Simulation summary

When Al3Ti4 (space group P6/mmm) (under +3% shear between [1-100] and [0001]) is calculated with PBEsol (remark: without LO-TO splitting), the highest-frequency Γ mode without LO–TO splitting is 500 1/cm.

When CrNi8Re (space group P4/m) is calculated with PBEsol, the cell volume per atom is 10.8 Å^3/atom.

We ran PET-MAD-S 1.6 (machine-learned potential) on As2Ga3InSb2 (space group Amm2) (remark: without LO-TO splitting) and found that its highest-frequency Γ mode without LO–TO splitting is 233 1/cm.

We ran LDA on zinc-blende InP (under +2.4% shear between [110] and [001]) and found that its elastic strain energy is 2.024 meV per atom and its stress in shear is 1.083 GPa.

When Al4Mo (space group I4/m) (in the CoAl4 lattice) is calculated with PBEsol, the average DOS within approximately ±0.2 eV of the Fermi level is 0.611 states/eV per atom.

We ran HISS on Mo2NbNi3Ti6 (space group Cmmm) and found that its calculated band-gap energy is 0.00 eV.

We ran r2SCAN+rVV10 on full-Heusler AlIr2Mn and found that its cell volume per atom is 13.6 Å^3/atom.

When VZnBr4 (space group C2/m) is calculated with r2SCAN+D3(BJ) (remark: not the ground state), the ⟨dNN⟩ (Zn site, 6-fold coordination) is 2.619 angstrom.

We ran HSE06 on Ge3Sn3C2 (space group Cm) and found that its cell volume per atom is 20.2 Å^3/atom.

We ran PBEsol on As2Mo (space group P63/mmc) (in the CrAs2 lattice) and found that its average DOS within approximately ±0.2 eV of the Fermi level is 0.172 states/eV per atom.

When Pb2Se3Zn (space group P-3m1) is calculated with r²SCAN, the heat of formation is -0.58 eV atom⁻¹.

We ran r²SCAN on CsGe2KPd (space group P-6m2) ((10-10) biaxial strain, ε = +1%) and found that its lowest zone-center optical phonon frequency (negative if imaginary) is 22.77 1/cm.

We ran r²SCAN on Al2AuNb (space group P4/mmm) ((100)-plane biaxial strain: +2%, cell clamped out of plane) and found that its lowest zone-center optical phonon frequency (negative if imaginary) is 65.01 1/cm.

We ran WC on AlMoTi (space group P63/mmc) and found that its average DOS within approximately ±0.2 eV of the Fermi level is 0.571 states/eV per atom.

We ran r²SCAN on AsGaNa (space group C2/m) ((001) biaxial strain, ε = -3%) and found that its lowest zone-center optical phonon frequency (negative if imaginary) is 80.43 1/cm.

When Co2FeSi (space group Fm-3m) (-1.2% uniaxial strain along [001]) is calculated with LDA, the average DOS within approximately ±0.2 eV of the Fermi level is 1.423 states/eV per atom, the mean Fermi velocity ⟨vF⟩ is 1.889 10⁵ m/s, the degree of spin polarisation around EF is -70.18 %, the maximum atom-resolved spin moment is 2.460 μ_B, the elastic strain energy is -0.081 meV per atom and the axial stress under uniaxial loading (tensile positive) is -0.304 GPa. When unstrained Co2FeSi (L2_1 full Heusler, Fm-3m) is measured, the ordered moment is 2.6 μB (for Fe, 300 K, XMCD at L2).

When Al2Ir3Mn (space group P-3m1) is calculated with HISS, the net magnetization is 0.76 Bohr magnetons per atom.

We ran PBEsol on BaAg2SnS4 (space group I222) (-1.2% uniaxial strain along [010]) (remark: without LO-TO splitting) and found that its highest-frequency Γ mode without LO–TO splitting is 342 1/cm.

When CdO6Ra2Se (space group Fm-3m) is calculated with HSE06, the K0 is 121 GPa.

We ran r²SCAN on AgBaPdSr (space group Amm2) ((001) biaxial strain, ε = +2%) (remark: without LO-TO splitting) and found that its highest-frequency Γ mode without LO–TO splitting is 123 1/cm.

When IrMg3Sc4 (space group P4/mmm) is calculated with PBEsol+SOC, the average DOS within approximately ±0.2 eV of the Fermi level is 0.950 states/eV per atom.

We ran r²SCAN on Li2NiO2 (space group P-3m1) and found that its net magnetization is 0.40 Bohr magnetons per atom.

We ran r²SCAN on Ga3Y4Zn (space group P4/mmm) and found that its average DOS within approximately ±0.2 eV of the Fermi level is 0.466 states/eV per atom.

When NbRu2Zr (space group P4/mmm) is calculated with LDA, the average DOS within approximately ±0.2 eV of the Fermi level is 0.944 states/eV per atom and the mean Fermi velocity ⟨vF⟩ is 2.926 10⁵ m/s.

When Al3Ru4W (space group I4/mmm) is calculated with MS-PBEl, the average DOS within approximately ±0.2 eV of the Fermi level is 0.307 states/eV per atom.

When In5P4Sb (space group Imm2) ((100)-plane biaxial strain: -3.6%, cell clamped out of plane) is calculated with r²SCAN, the calculated band-gap energy is 0.83 eV.

We ran PET-OMAD-S (machine-learned potential) on Mo5Ta (space group Cmmm) ((001)-plane biaxial strain: +2%, cell clamped out of plane) and found that its elastic strain energy is 20.39 meV per atom and its mean in-plane stress (negative in compression) is 10.00 GPa.

When Mo2S3Se (space group Pm) is calculated with r2SCAN+D3(BJ), the heat of formation is -0.99 eV atom⁻¹.

When Mg5ZnSe2Te4 (space group P3m1) is calculated with PET-OMAD-S (machine-learned potential), the Hill-averaged shear modulus GH is 11.66 GPa, the Young's modulus E in the Hill approximation is 31.82 GPa, the elastic stiffness constant C11 is 59.17 GPa, the elastic stiffness constant C12 is 31.57 GPa, the elastic stiffness constant C13 is 27.34 GPa and the elastic stiffness constant C33 is 62.60 GPa.

We ran HSE06 on Cu2MgO2S2Sr2 (space group I4/mmm) and found that its calculated smallest direct gap is 2.849 eV.

When Ni3Pt2 (space group R-3m) is calculated with HISS (remark: doubtful), the cell volume per atom is 13.4 Å^3/atom.

When In3Al2P2Sb3 (space group R3m) (+1.5% uniaxial strain along [1-100]) is calculated with r²SCAN (remark: without LO-TO splitting), the highest-frequency Γ mode without LO–TO splitting is 415 1/cm.